tetragonal CaZr₂Ir₂ (space group No. 139) by DFT (r2SCAN) => mean atomic volume 20 Å³ per atom
orthorhombic Sc₇Ir₂Te₂ (space group No. 44) by DFT (r2SCAN) => mean atomic volume 22 Å³ per atom
Ba2NiReO6 (space group Fm-3m) by DFT (r2SCAN) => mean atomic volume 13 Å³ per atom
tetragonal BaSr₈Ca₄ (space group No. 87) by DFT (r2SCAN) => mean atomic volume 53 Å³ per atom
rhombohedral Y₂AsBr₂ (space group No. 166) by DFT (r2SCAN) => mean atomic volume 29 Å³ per atom
tetragonal La₂BiN (space group No. 129) by DFT (r2SCAN) => mean atomic volume 28 Å³ per atom
orthorhombic Sc₄ZnGa₃ (space group No. 38) by DFT (r2SCAN) => mean atomic volume 19 Å³ per atom
orthorhombic Sb₂Se₃ by r2SCAN+rVV10 => mean atomic volume 28 Å³ per atom [measured: volume = 27.09 Å³/atom (diffraction)]
monoclinic V₃(P₂O₇)₂ (space group No. 14) by r2SCAN+U => mean atomic volume 12 Å³ per atom
Ca3UO6 (space group R-3) by hybrid DFT (HSE06) => mean atomic volume 15 Å³ per atom [measured: Ca3UO6 (P21): volume = 14.16 Å³/atom (diffraction)]
MgZrNb2O8 (space group P2) by DFT (r2SCAN) => mean atomic volume 12 Å³ per atom
trigonal Ag₃In₂ (space group No. 164) by DFT (r2SCAN) => mean atomic volume 21 Å³ per atom
orthorhombic GdScO₃ (space group No. 62) by hybrid DFT (HSE06) => mean atomic volume 12 Å³ per atom [measured: volume = 12.47 Å³/atom (diffraction)]
SrGa2Sb2O7 (space group R32) by hybrid DFT (HSE06) => mean atomic volume 17 Å³ per atom
Hf2CdN (space group Cmcm) by DFT (r2SCAN) => mean atomic volume 16 Å³ per atom
orthorhombic TiGe (space group No. 62) by DFT (r2SCAN) => mean atomic volume 16 Å³ per atom
orthorhombic CaLaNi₂ (space group No. 38) by DFT (r2SCAN) => mean atomic volume 22 Å³ per atom
tetragonal AgHgCdAlS₄ (space group No. 82) by r2SCAN+rVV10 => mean atomic volume 23 Å³ per atom
tetragonal SrMg₂Au₄ (space group No. 139) by DFT (r2SCAN) => mean atomic volume 20 Å³ per atom
B2 InTe by DFT (r2SCAN) => mean atomic volume 29 Å³ per atom [measured: InTe (Fm-3m): volume = 29.22 Å³/atom (diffraction)]
TaNb2Au (space group Cmmm) by DFT (r2SCAN) => mean atomic volume 18 Å³ per atom
rhombohedral Sc₂S₃ (space group No. 148) by r2SCAN+rVV10 => mean atomic volume 21 Å³ per atom
CaNi2Ge2 (space group I4/mmm) by r2SCAN+rVV10 => mean atomic volume 16 Å³ per atom
KCu8As4 (space group I4/m) by DFT (r2SCAN) => mean atomic volume 16 Å³ per atom
B2 ScPt by DFT (r2SCAN) => mean atomic volume 18 Å³ per atom [measured: volume = 17.48 Å³/atom (diffraction)]
MoCr2 (space group Fd-3m) by r2SCAN+rVV10 => mean atomic volume 13 Å³ per atom
tetragonal Ba₂ZnIn₇ (space group No. 99) by r2SCAN+rVV10 => mean atomic volume 28 Å³ per atom
CaPd2As (space group Pnma) by DFT (r2SCAN) => mean atomic volume 19 Å³ per atom
hexagonal Sc₃V₂Si₃ (space group No. 193) by DFT (r2SCAN) => mean atomic volume 17 Å³ per atom
ZnFeRhO4 (space group Imma) by r2SCAN+U => mean atomic volume 11 Å³ per atom
trigonal Ba₆PdPt (space group No. 163) by DFT (r2SCAN) => mean atomic volume 50 Å³ per atom
trigonal CsAs₃O₈ (space group No. 147) by hybrid DFT (HSE06) => mean atomic volume 16 Å³ per atom [measured: CsAs3O8 (C2/c): volume = 14.53 Å³/atom (293 K, diffraction)]